Computed values

Zr₂S (P-3m1, No. 164) by r2SCAN+rVV10 => magnetic moment 0.00 μB per atom
RaCd₂As₂ (I4/mmm, No. 139) by DFT-r2SCAN => magnetic moment 0.00 μB per atom
LaAlSn (P-6m2, No. 187) by DFT-r2SCAN => magnetic moment 0.00 μB per atom
InReO₄ (I4₁/a, No. 88) by DFT-HSE06 => calculated E_gap 2.17 eV
Zn₄PtO₅ (P4₂/mmc, No. 131) by DFT-HSE06 => calculated minimum direct band gap 1.52 eV
Rh₂CoGa (P4/mmm, No. 123) by DFT-r2SCAN => calculated density 10.55 g/cm³, energy relative to the most stable decomposition products 43 meV atom⁻¹, E_coh per atom 4.96 eV/atom, electronic density of states at the Fermi level N(EF) 0.59 per eV per atom
K2GaAlSi2 (P-6m2) by r2SCAN+rVV10 => magnetic moment 0.00 μB per atom
ordered TaTe₀.₅Se₀.₅ (R3m, No. 160) by optB86b-vdW => calculated density 10.43 g/cm³, electronic density of states at the Fermi level N(EF) 0.339 per eV per atom
Li₃Lu₂Te₄ (R-3m, No. 166) by r2SCAN+rVV10 => mean atomic volume 25.4 Å^3/atom
LiPd₂Zn (Fm-3m, No. 225) by DFT-r2SCAN => electrical resistivity at 300 K 3.7 micro-ohm cm
ZnO (F-43m, No. 216) by DFT-r2SCAN => mean atomic volume 11.8 Å^3/atom; vs measured: ZnO (P63mc): volume = 11.90 Å³/atom (293 K, diffraction)
K₂Ca(TeO₃)₂ (R-3m, No. 166) by DFT-r2SCAN => calculated density 3.85 g/cm³, energy relative to the most stable decomposition products 32 meV atom⁻¹, E_coh per atom 4.14 eV/atom
Ru₃B₄ (P6₃/mmc, No. 194) by DFT-r2SCAN => lowest principal resistivity ρ_min at 300 K (phonon scattering only) 5.05 micro-ohm cm, electrical resistivity anisotropy ratio (max/min) 2.27, phonon contribution to the resistivity at 77 K (Ziman formula, r2SCAN meta-GGA) 0.40 micro-ohm cm, temperature coefficient of resistivity (TCR) due to electron-phonon scattering at 300 K, calculated with r2SCAN 0.461 % per K, r2SCAN Drude scattering time τ at 300 K 30.0 fs, r2SCAN plasma frequency 5.13 eV
KPdSn (P4/nmm, No. 129) by DFT-r2SCAN => formation energy from the elements -0.43 eV/atom
Li₅Al₆H₅ (I4/mmm, No. 139) by r2SCAN+rVV10 => magnetic moment 0.00 μB per atom
Ti₂Rh (I4/mmm, No. 139) by DFT-r2SCAN => mean atomic volume 15.2 Å^3/atom
K2TlAlTe4 (I-42m) by DFT-PBEsol => formation energy from the elements -0.62 eV/atom
Ba₂Hg₂InSn (P-6m2, No. 187) by DFT-r2SCAN => mean atomic volume 34.0 Å^3/atom
Li₂Al₂SiS₆ (C2, No. 5) by r2SCANh => calculated minimum direct band gap 4.66 eV, calculated density 2.14 g/cm³
Hg₂Zn₃(CN)₄Cl₂ (Cm, No. 8) by r2SCAN+rVV10 => min. optical phonon freq. (Γ point) 24 cm-1, highest optical phonon frequency for q → 0 including the nonanalytic term 2282 cm-1
PbSb2O6-type CaSb2O6 (P-31m) by DFT-HSE06 => calculated minimum direct band gap 5.25 eV, calculated density 5.23 g/cm³, energy relative to the most stable decomposition products -98 meV atom⁻¹
Na₃SbS₄ (I-43m, No. 217) by DFT-r2SCAN => mean atomic volume 23.1 Å^3/atom; vs measured: Na3SbS4 (P-421c): volume = 23.39 Å³/atom (diffraction)
RbI₂O₅F (Pc, No. 7) by r2SCAN+rVV10 => largest squared coupling factor of the longitudinal thickness mode 31.9 %, highest longitudinal piezoelectric charge constant 42.6 pC/N, largest e33 over all crystal orientations 1.57 C/m², largest thin-film transverse piezoelectric coefficient e31,f 0.55 C/m², largest g33 over all crystal orientations 408.5 mV m/N, largest ratio of the squared effective piezoelectric coefficient e31,f to the absolute permittivity 2.6 GPa
SrHgS₂ (Pnnm, No. 58) by DFT-r2SCAN => formation energy from the elements -1.37 eV/atom
Ga₂TaN₂ (P6₃/mmc, No. 194) by r2SCAN+rVV10, for the best-conducting or the mean polarisation => lowest plasmon energy (best-conducting or mean polarization) 14.49 eV
CrBr2 (C2/m) by DFT-HSE06 => calculated minimum direct band gap 2.93 eV
Ca₂ScO₃ (C2/m, No. 12) by DFT-r2SCAN => width of the transparency window above the lowest plasmon 3.27 eV, spectral width of the hyperbolic region 0.00 eV, CIE 1976 a,b chroma 83, lightness L* 67, colour coordinate a* 20, color coordinate b* 81
Cd₂Pb (Fm-3m, No. 225) by r2SCAN with spin-orbit coupling => energy gap at the r²SCAN level with spin–orbit interaction 0.00 eV
BiS2 (C2/m) by r2SCAN+rVV10 => calculated density 6.29 g/cm³, energy relative to the most stable decomposition products 11 meV atom⁻¹, E_coh per atom 3.27 eV/atom
Cu₃PSe₄ (Pmn2₁, No. 31) by DFT-r2SCAN => formation energy from the elements -0.21 eV/atom
CsCuO (Cmcm) by DFT-HSE06 => magnetic moment 0.00 μB per atom
Ba(BF₄)₂ (C2/m, No. 12) by DFT-HSE06 => calculated minimum direct band gap 10.77 eV